Calculated properties

optPBE-vdW run on C4 N5 Se3 in P-1 finished: mean atomic volume = 15.5 A^3/atom
HSE12+SOC run on Co1 V2 in I4/mcm finished: mean atomic volume = 12.1 A^3/atom
DFT-PBEsol run on Hg1 O6 Ta2 in P4_2/mnm, biaxially strained by +1.5% in the (001) plane finished: mean atomic volume = 12.9 A^3/atom
DFT-PBEsol run on Gd1 Li1 Mg2 in I4/mmm finished: mean atomic volume = 24.0 A^3/atom
DFT (r2SCAN) run on Cd1 K2 P2 Rb2 in R-3m finished: mean atomic volume = 38.3 A^3/atom
DFT-PBEsol run on Co1 Ni4 Si3 Y2 in P-4m2, at p = 4 GPa finished: mean atomic volume = 14.0 A^3/atom
DFT (r2SCAN) run on Pb3 S1 Se4 Sn2 in R3m, biaxially strained by -4.5% in the (0001) plane finished: mean atomic volume = 26.7 A^3/atom
hybrid DFT (HSE06) run on In4Ga2P5As in P3m1 finished: mean atomic volume = 24.4 A^3/atom
DFT (r2SCAN) run on CrCdO6I in P-31c, spins ferromagnetic finished: mean atomic volume = 12.1 A^3/atom
DFT (r2SCAN) run on barium thiosilicate in Ama2 finished: mean atomic volume = 28.6 A^3/atom
PET-MAD-S 1.6+D3(BJ) (machine-learned potential) run on HgBe3S3Te in P3m1 finished: mean atomic volume = 18.7 A^3/atom
DFT (r2SCAN) run on B11 TiAg in P4/nmm finished: mean atomic volume = 17.2 A^3/atom; vs experiment: TiAg (P4/mmm): volume 17.17 Å³/atom (diffraction)